{"compound": "MoO3", "system": "2D sheet, both in-plane lattice constants changed by -1.6%", "method": "HSE06", "computed smallest direct gap [eV]": 3.812}
{"compound": "In4PAs3", "space_group": "R3m", "method": "LAK", "computed smallest direct gap [eV]": 0.784}
{"compound": "YSc2In3N6", "space_group": "C2/m", "method": "PBE", "computed smallest direct gap [eV]": 0.431}
{"compound": "orthorhombic MgGeN2", "system": "+2% equibiaxial strain in (100)", "lab value": "MgGeN2 (Pna21): band gap 4.28 eV (film, optical transmittance)", "method": "HSE06@PBE", "computed smallest direct gap [eV]": 4.053}
{"compound": "Rb2Cd2Cl3I3", "space_group": "P-4m2", "method": "HSE06", "computed smallest direct gap [eV]": 1.899}
{"compound": "GeSnI4", "system": "2D sheet, both in-plane lattice constants changed by +0.75%", "method": "HSE06+D3(BJ)", "computed smallest direct gap [eV]": 3.029}
{"compound": "Ge2SSe", "system": "sheet, +1% biaxial strain in its plane", "method": "PBE", "remark": "doubtful: it relaxed to a cell whose proportions differ from the given one's by over 8%", "computed smallest direct gap [eV]": 1.513}
{"compound": "SnSiO4", "space_group": "P21/c", "system": "at 2.5 GPa", "method": "PBEsol", "computed smallest direct gap [eV]": 2.213}
{"compound": "CaHg2SnO5", "space_group": "P3m1", "method": "HSEsol", "computed smallest direct gap [eV]": 0.331}
{"compound": "AgSbBr4", "space_group": "P2/m", "system": "at p = 1 GPa", "method": "PBEsol", "computed smallest direct gap [eV]": 1.184}
{"compound": "Sr2H2ClBr", "space_group": "P4mm", "system": "+4.5% shear deformation between [110] and [001]", "method": "PBEsol", "computed smallest direct gap [eV]": 3.671}
{"compound": "AgP2BiSe6", "system": "2D sheet", "method": "PBE", "computed smallest direct gap [eV]": 1.547}
{"compound": "Sr2ScTaO6", "space_group": "Pmm2", "method": "HSEsol", "computed smallest direct gap [eV]": 2.974}
{"compound": "In5GaAs2P4", "space_group": "P1", "system": "-3% [010] uniaxial strain", "method": "HSE06@PBE", "computed smallest direct gap [eV]": 1.079}
{"compound": "vacancy-ordered double perovskite Cs2SnCl6", "space_group": "Fm-3m", "system": "+2.4% biaxial strain parallel to (001), zero out-of-plane strain", "lab value": "unstrained Cs2SnCl6 (cubic vacancy-ordered double perovskite, Fm-3m): optical gap 3.97 eV (powder, UV-visible reflectance/absorption)", "method": "r2SCANh", "computed smallest direct gap [eV]": 4.011}
{"compound": "NaAsSeTe", "space_group": "P3m1", "system": "constrained to the NaSbSeTe lattice", "method": "PBE", "remark": "doubtful: it relaxed to a cell whose proportions differ from the given one's by over 8%", "computed smallest direct gap [eV]": 0.587}
{"compound": "Al2SeS", "space_group": "Pmn21", "system": "+1% [001] uniaxial strain", "method": "LDA", "computed smallest direct gap [eV]": 1.662}
{"compound": "WMoSe4", "space_group": "P-6m2", "lab value": "WMoSe4 (alloy, P63/mmc): smallest direct gap 1.6 eV (80 K, reflectance)", "method": "HSE06@PBE", "computed smallest direct gap [eV]": 1.673}
{"compound": "tetragonal BaO2", "method": "HSE06@PBE", "computed smallest direct gap [eV]": 3.888}
{"compound": "SiC", "space_group": "P3m1", "system": "+1.5% equibiaxial strain in (10-10)", "lab value": "unstrained SiC (cubic, F-43m): smallest direct gap 6.0 eV (300 K)", "method": "PBE", "computed smallest direct gap [eV]": 2.817}
{"compound": "InScN2", "space_group": "R3m", "method": "PBE", "computed smallest direct gap [eV]": 0.915}
{"compound": "InS", "space_group": "I4/mcm", "system": "-0.75% [001] uniaxial strain", "lab value": "unstrained InS (Pnnm): smallest direct gap 2.44 eV (single crystal, 300 K, optical measurements)", "method": "HSE06@PBE", "computed smallest direct gap [eV]": 0.751}
{"compound": "cubic perovskite SrHfO3", "system": "at p = 5 GPa", "lab value": "SrHfO3 (Pnma): band gap 6.1 eV (film, spectroscopic ellipsometry)", "method": "HSEsol", "computed smallest direct gap [eV]": 5.553}
{"compound": "cubic BAs", "space_group": "F-43m", "lab value": "smallest direct gap 4.12 eV (298 K, ellipsometry)", "method": "HSE06@PBE", "computed smallest direct gap [eV]": 4.067}
{"compound": "GeS", "space_group": "Cmcm", "lab value": "GeS (Pnma): smallest direct gap 1.59 eV (single crystal, 295 K, photoreflectance)", "method": "GW (G0W0 from PBEsol)", "computed smallest direct gap [eV]": 1.288}
{"compound": "MoW2Te6", "system": "2D sheet", "method": "HSE06@PBE", "computed smallest direct gap [eV]": 1.647}
{"compound": "beta-NaS", "space_group": "P63/mmc", "system": "+2% biaxial strain in the (0001) plane", "method": "PBE", "computed smallest direct gap [eV]": 1.296}
{"compound": "Ba2ZrSnO6", "space_group": "I4/m", "system": "constrained to the Sr2ZrSnO6 lattice", "lab value": "unstrained BaZr0.5Sn0.5O3 (alloy, Pm-3m): band gap 4.2 eV (UV-vis diffuse reflectance at room temperature)", "method": "PBE0@PBE", "computed smallest direct gap [eV]": 7.320}
{"compound": "TiSiO4", "space_group": "P2", "system": "+1.5% equibiaxial strain in (100)", "method": "B3LYP", "computed smallest direct gap [eV]": 5.888}
{"compound": "TeSiO4", "space_group": "Cmmm", "method": "PBE", "computed smallest direct gap [eV]": 0.867}
{"compound": "Ga2O3", "space_group": "Ia-3", "lab value": "Ga2O3 (β, C2/m): smallest direct gap 4.9 eV (ARPES)", "method": "WC", "computed smallest direct gap [eV]": 2.213}
{"compound": "Cs3ZnCl5", "space_group": "I4/mcm", "system": "+0.5% uniaxial strain along [100]", "method": "PBE", "computed smallest direct gap [eV]": 4.652}